Computed values

crystal  space group  case  method  remark  result  experimental value
AuRbS  Cmcm  on the lattice of KAuS  MACE-MPA-0 (machine-learned potential)  doubtful: it relaxed to a cell whose proportions differ from the given one's by over 8%  lowest optical phonon at the zone centre (negative if imaginary) 26.27 cm⁻¹  -
AcAs₄K₂LaLi₄  C2/m  +1% biaxial strain in the (001) plane, other dimensions held  HISS+SOC  -  calculated smallest direct gap 1.640 eV  -
Zr2FeZn3  R-3m  -  DFT-PBEsol  -  net magnetic moment 0.00 μB per atom  -
CaMgN₂Rh₂  P4/mmm  -  DFT-HSE06  -  calculated band gap 0.00 eV  -
As₂Be₂BiGe₂P  C2  -  SCAN+rVV10  -  formation energy -0.10 eV per atom  -
AlCaN₃Sr₂  P4/mmm  -  BEEF-vdW  -  density of states within about 0.2 eV of the Fermi level 0.175 states/eV per atom  -
Ag₂SSe₃Y₂  Cm  at 4 GPa  MACE-MPA-0 (machine-learned potential)  -  volume 23.9 Å³ per atom  -
NbTiZnIn  P4mm  -  DFT-HSE06  -  density of states within about 0.2 eV of the Fermi level 0.394 states/eV per atom; mean Fermi velocity 4.914 10⁵ m/s; shear modulus (Hill average) 66.24 GPa; Young's modulus (Hill average) 169.6 GPa; elastic constant C11 237.6 GPa; elastic constant C12 77.64 GPa  -
Ti2Mg  C2/m  -  DFT-HSE06  -  volume 18.8 Å³ per atom  -
BeMgZn2S4  P-42m  -0.5% biaxial strain in the (100) plane  DFT-PBEsol  -  lowest optical phonon at the zone centre (negative if imaginary) 89.89 cm⁻¹; mean electronic relative permittivity 5.426; long-wavelength refractive index (mean over directions) 2.329  -
beta-As₂BaZn₂  -  -  HISS  -  calculated band gap 0.51 eV  band gap = 0.23 eV (tetragonal ThCr2Si2-type (beta), ceramic, four-probe dc conductivity)
AgCuGeS₂Te  Cm  -  N12  -  hole mass (harmonic mean over directions) 0.240 m_e  -